First-principles data

Calculations on V₆C₂N (space group P3̄1m) with r2SCAN yield a calculated band gap of 0.00 eV.
Calculations on C₂₂H₂₀Ag₂F₆N₄O₆S₂ (space group P1̄) with HSE06 yield a calculated band gap of 4.14 eV.
With HSE06, we obtain for Ag₂TiSiO₅ (space group P4/nmm) a calculated band gap of 3.04 eV.
Calculations on BaV₁₃O₁₈ (barium vanadium oxide) (space group P1) with HSE06 yield a calculated band gap of 1.31 eV.
With HSE06, we obtain for Li₂Pd₄HgGe (lithium palladium mercury germanide) (space group R3̄m) a calculated band gap of 0.00 eV.
Experiment gives YP (Fm-3m) a band gap of 1.0 eV. With HSE06, we obtain for rock-salt YP (space group Fm-3m) a calculated band gap of 0.00 eV.
Calculations on FePSe (space group Pmn2₁) with r2SCAN yield a calculated band gap of 0.00 eV.
With HSE06, we obtain for Ca2Ir4GeSi3 (space group P-4m2) a calculated band gap of 0.00 eV.
In experiments on BiOF (P4/nmm), the band gap is 3.4 eV. With HSE06, we obtain for bismuth oxide fluoride (space group Pbcm) a calculated band gap of 4.41 eV.
Calculations on Cs₅AtBr₄ (space group Immm) with r²SCAN+rVV10 yield a calculated band gap of 3.97 eV.
With HSE06, we obtain for C16H12N2O5 (space group P-1) a calculated band gap of 2.17 eV.
In the lab, K2Ti4O9 (C2/m) shows a band gap of 3.54 eV (optical absorption edge). With HSE06, we obtain for potassium tetratitanate (space group C2/m) a calculated band gap of 4.81 eV.
Experiment gives LaNi2 (phase not stated) a band gap of 0 eV (a metal, no gap). With r2SCAN, we obtain for the La-Ni compound LaNi₂ (space group C2/m) a calculated band gap of 0.00 eV.
Calculations on the Sr-Ca-Pd-Au compound SrCaPdAu (space group Amm2) with r2SCAN yield a calculated band gap of 0.00 eV.
With HSE06, we obtain for Rb₃ErY₂S₆ (rubidium erbium yttrium sulfide) (space group C2/m) (remark: 4f levels left out) a calculated band gap of 3.25 eV.
Calculations on NpOSe (space group P4/nmm) with HSE06 yield a calculated band gap of 0.00 eV.